DFT results

| compound | symmetry | theory | calculated energy gap [eV] | expt. |
|---|---|---|---|---|
| Fe5Ti3O12 | P1 | r2SCAN+U | 1.24 | - |
| AlInHgTe4 | I-4 | HSE06 | 1.74 | - |
| CuTaS3 | Pnma | HSE06 | 1.04 | band gap 1.24 eV (photoluminescence) |
| Be2(BO3)F·H2O | P1 | DD-r2SCANH | 11.03 | - |
| AgP2 | P21/c | HSE06 | 1.21 | - |
| Ba6N3Br2Cl | P-3m1 | r2SCAN+rVV10 | 1.20 | - |
| TiTa2WIr4 | P4/mmm | PBE | 0.00 | - |
| MnBrCl | P2_12_12_1 | r2SCAN+U+rVV10 | 3.62 | - |